First-principles data

Q: What does DFT (r2SCAN) give for KBTiO₄ (I-4, #82)?
A: The volume per atom is 14.7 Å3/atom.

Q: What does DFT (r2SCAN) give for Sn₂Ge₂PAs₃ (C2, #5)?
A: The density of states N(E) averaged over approximately EF ± 0.2 eV is 0.255 states/eV per atom.

Q: What does DFT (r2SCAN) give for Zr₃TiBi₂Sb₂ (P3m1, #156)?
A: The lowest zone-center optical phonon frequency (negative if imaginary) is 68.02 cm-1.

Task: estimate the MACE-MPA-0 (machine-learned potential) result for LuAuO₂ (R-3m, #166).
Answer: formation energy per atom -2.44 eV/atom

Task: estimate the PBEsol+D3(BJ) result for Cs2Li2SnO4 (C2/m).
Answer: volume per atom 14.3 Å3/atom

Task: estimate the hybrid DFT (HSE06) result for HfNb₂TiC₄ (P2/m, #10).
Answer: theoretical bandgap 0.00 eV

Task: estimate the DFT-PBEsol result for Ba₂B₂S₅ (P1, #1).
Answer: aggregate shear-wave velocity VS 1.712 km/s and Debye temperature derived from elastic moduli 188.8 K

Task: estimate the mBEEF result for Rb2Li2TeSe (Imma) (+2% uniaxial strain along [001]).
Answer: strain energy Es 0.762 meV/atom and uniaxial stress (tension positive) 0.405 GPa

Task: estimate the PET-OMat-S (machine-learned potential) result for BeCu₂Cl₄ (I-42m, #121) (at 8 GPa).
Answer: volume per atom 17.2 Å3/atom

Task: estimate the DFT-PBEsol result for NbTa₃ (P4/mmm, #123).
Answer: bulk modulus 202 GPa

Q: What does DFT (r2SCAN) give for Bi₂O₂Te (bismuth oxytelluride) (I4/mmm, #139) ((001)-plane biaxial strain: +1.6%)?
A: The strain energy Es is 5.680 meV/atom, the half-trace of the in-plane stress tensor (compression negative) is 2.732 GPa and the density of states N(E) averaged over approximately EF ± 0.2 eV is 0.036 states/eV per atom.

Task: estimate the TM result for Sr₂SiO₄ (strontium orthosilicate) (I4/mmm, #139) (fixed Ca₂SiO₄ cell).
Answer: theoretical bandgap 3.91 eV

Q: What does BEEF-vdW give for Al₂B (P-3m1, #164)?
A: The volume per atom is 14.1 Å3/atom.

Q: What does HSE06+D3 give for HfZrS₂Se₂ (Cm, #8) (under uniaxial strain of +3% in the [010] direction)?
A: The volume per atom is 24.8 Å3/atom.

Task: estimate the DFT (r2SCAN) result for Rb₂Au₂Se₃S (Amm2, #38).
Answer: formation energy per atom -0.71 eV/atom

Q: What does rMS-RPBEl give for LiZn₂InO₄ (I-42m, #121)?
A: The electron effective mass m* is 0.24 mₑ.

Task: estimate the hybrid DFT (HSE06) result for Na3MnH6 (R-3) (remark: without LO-TO splitting).
Answer: highest Γ-point phonon frequency 1761 cm-1

Task: estimate the DFT-PBEsol result for K2YBiSe4 (P2/m).
Answer: formation energy per atom -1.28 eV/atom

Q: What does RS-DDH give for Na3AgBr3I (Cm)?
A: The theoretical smallest direct gap is 5.660 eV.

Q: What does HSE06+D3(BJ) give for Nb₂S₃O (Pm, #6) (remark: doubtful: the cell and its end members may not have kept one structure)?
A: The mixing energy relative to NbO₂ and NbS₂ in the R3m structure is -2.168 meV/atom.

Task: estimate the DFT (r2SCAN) result for RbTaAs2 (I-42d) (on the lattice of KTaAs2) (remark: without LO-TO splitting).
Answer: highest Γ-point phonon frequency 312 cm-1

Task: estimate the DFT (r2SCAN) result for SnSi2 (I-4m2) (at 2 GPa).
Answer: lowest zone-center optical phonon frequency (negative if imaginary) 67.82 cm-1, mean κ_lat (T = 300 K) 50.94 W m-1 K-1, in-plane (⊥ c) lattice thermal conductivity at 300 K 56.43 W m-1 K-1 and average κL at 300 K (isotopically pure) 57.13 W m-1 K-1

Q: What does HSEsol give for Dy2ScInO (P4/mmm)?
A: The total magnetic moment per atom is 2.17 μ_B/atom.

Task: estimate the hybrid DFT (HSE06) result for L12 VRh₃ (under uniaxial strain of -1.2% in the [001] direction).
Answer: volume per atom 13.1 Å3/atom
Measurements on unstrained VRh3 (Pm-3m) find a volume of 13.66 Å³/atom (diffraction).

Task: estimate the hybrid DFT (HSE06) result for AlPt₂In (Pmm2, #25).
Answer: volume per atom 18.4 Å3/atom

Q: What does TASK give for CdMg2SeTe2 (I-4m2)?
A: The electron effective mass m* is 0.22 mₑ.

Task: estimate the DFT-PBEsol result for Mg2La3Ga (Cmmm) (remark: doubtful: the average over energy may be far from the value at the Fermi level itself, and can even change the other way).
Answer: density of states N(E) averaged over approximately EF ± 0.2 eV 1.024 states/eV per atom

Q: What does SevenNet-0+D3(BJ) (machine-learned potential) give for InAl₂As₂Bi (Pm, #6)?
A: The volume per atom is 26.8 Å3/atom.

Task: estimate the r²SCAN+rVV10 result for Ga2Al2Te3S3 (Cm) (remark: without LO-TO splitting).
Answer: highest Γ-point phonon frequency 382 cm-1

Q: What does SevenNet-l3i5 (machine-learned potential) give for Ag₂In₂SeS₃ (C2, #5) ((001)-plane biaxial strain: +1.5%)?
A: The strain energy Es is 2.240 meV/atom and the half-trace of the in-plane stress tensor (compression negative) is 0.909 GPa.

Q: What does hybrid DFT (HSE06) give for Mg₆SO₃Se₂ (P1, #1)?
A: The avg. distance from O to its 4 NNs is 2.041 Å.

Q: What does r²SCAN+rVV10 give for ScCo4Zn (F-43m) (+4.5% uniaxial strain along [111])?
A: The density of states N(E) averaged over approximately EF ± 0.2 eV is 0.872 states/eV per atom, the spin polarisation of the electronic states near the Fermi level is -49.51 %, the largest atomic spin magnetic moment is 1.767 Bohr magnetons, the strain energy Es is 11.31 meV/atom and the uniaxial stress (tension positive) is 6.639 GPa.